DFT results

Cr2AlAs in P21, +3% biaxial strain in the (100) plane, other dimensions held by rSCAN -> calculated band gap 0.00 eV
tantalum vanadium tungsten oxide (TaV₂WO₈) in Cmm2 by RPBE (remark: not the ground state) -> calculated band gap 0.00 eV
CuBi in P63/mmc by PBEsol -> calculated band gap 0.00 eV [experimental value: band gap 0 eV (NiAs type, a metal, no gap)]
zirconium titanium oxide (ZrTi₃O₈) in C222, +3.6% shear strain between [100] and [010] by HSE06 (remark: doubtful: the cells may differ in a second way, such as a distortion that only some of them made, so their differences needn't come from the stated change) -> calculated band gap 3.80 eV
VGe2 in I4/mmm, at 3 GPa by PW91 -> calculated band gap 0.00 eV
Pb₂GeSi₅ in Cm, -3% uniaxial strain along [010], other dimensions held by PBE -> calculated band gap 0.00 eV
gallium aluminum antimonide (GaAlSb₂) in P3m1 by HSE06@PBE -> calculated band gap 0.73 eV
Sn2SSe3 in P3m1, -1% biaxial strain in the (0001) plane by PBE+D3(BJ) -> calculated band gap 0.52 eV
bismuth ruthenium oxide (BiRuO₃) in R3c, -2.4% biaxial strain in the (0001) plane by PBE -> calculated band gap 0.00 eV
CaCo2O4 in Pnma, +1% uniaxial strain along [100], other dimensions held by HSE06 -> calculated band gap 3.48 eV
Cd4Zn2SeS5 in P3m1 by HSE06@PBE -> calculated band gap 1.60 eV
Al₄PAs₃ in R3m by GW (G0W0@PBE) (remark: doubtful: the k-mesh, or the interpolation on it, may be too coarse) -> calculated band gap 2.05 eV
NaSbTe₂ in P4/mmm by BLYP -> calculated band gap 0.00 eV [experimental value: NaSbTe2 (alloy, Fm-3m): band gap 0.47 eV]
zirconium hafnium oxide (ZrHfO₄) in I4̄m2, +3% biaxial strain in the (001) plane by PBE -> calculated band gap 3.77 eV
BiSbSTe₂, two-dimensional crystal by HSE03 -> calculated band gap 1.57 eV
Ni₄HCl in P2/m by revPBE -> calculated band gap 0.00 eV
TiSnPt2S8 in C2/m by HSE06 -> calculated band gap 1.21 eV
zirconium hafnium niobium silicide (ZrHf₂NbSi₄) in Pmmm by vdW-DF-cx -> calculated band gap 0.00 eV
SnGeSSe3 in P3m1, -1% uniaxial strain along [1-100] by HSE06 -> calculated band gap 0.55 eV
KMoS2 in P-1, +2% uniaxial strain along [100], other dimensions held by PBEsol -> calculated band gap 0.81 eV
ZrGeO₄ in Cmmm by HSE06 -> calculated band gap 2.92 eV
tin selenide (SnSe₂) in Ibam by HSE06@PBE -> calculated band gap 2.15 eV [experimental value: SnSe2 (CdI2 type, P-3m1): band gap 0.97 eV (single crystal, 300 K, indirect, forbidden transitions, optical absorption edge)]
platinum nickel silicide (PtNiSi₂) in Pmn2₁, -1.2% biaxial strain in the (010) plane by PBEsol -> calculated band gap 0.00 eV
cubic double perovskite Ba₂BiSbO₆ by PBE -> calculated band gap 1.62 eV
Zn3Se2Te in P-3m1 by HSEsol -> calculated band gap 0.00 eV
Co₂GeSi in P2₁, +1.8% shear strain between [010] and [100] by PW91 -> calculated band gap 0.00 eV
ZnTe in P6422 by r²SCAN -> calculated band gap 1.04 eV [experimental value: ZnTe (zinc blende, F-43m): band gap 2.25 eV]
chalcopyrite AgInTe₂ by r²SCAN -> calculated band gap 0.53 eV [experimental value: band gap 0.95 eV (chalcopyrite, thermal gap at 0 K)]
Rb2Pd3Te4 in Fddd by rev-vdW-DF2 -> calculated band gap 0.32 eV
Nb2AlC MAX phase in P63/mmc, +1.5% biaxial strain in the (0001) plane by PBEsol -> calculated band gap 0.00 eV [experimental value: unstrained Nb2AlC (MAX phase, P63/mmc): band gap 0 eV (a metal, no gap)]
HfSi4C3Ge2 in R3m by r2SCAN+rVV10 -> calculated band gap 0.00 eV
xenotime YPO4 in I41/amd by PBEsol -> calculated band gap 5.96 eV [experimental value: optical gap 8.55 eV (powder, 7 K, exciton peak in VUV luminescence excitation spectrum)]